{"formula": "TaGe₂", "sg": "P6₂22, no. 180", "xc": "rSCAN", "atomic volume [A^3/atom]": 16.0, "measured": "volume = 15.79 Å³/atom (diffraction)"}
{"formula": "Co4HfGa3", "sg": "Im-3m", "xc": "DFT-r2SCAN", "atomic volume [A^3/atom]": 12.6}
{"formula": "Zn2STe", "sg": "I-42d", "xc": "MACE-MPA-0 (machine-learned potential)", "atomic volume [A^3/atom]": 24.5}
{"formula": "C₃BrN", "sg": "P2₁/m, no. 11", "xc": "r2SCAN+D3(BJ)", "remark": "doubtful: it relaxed to a cell whose proportions differ from the given one's by over 8%", "atomic volume [A^3/atom]": 18.6}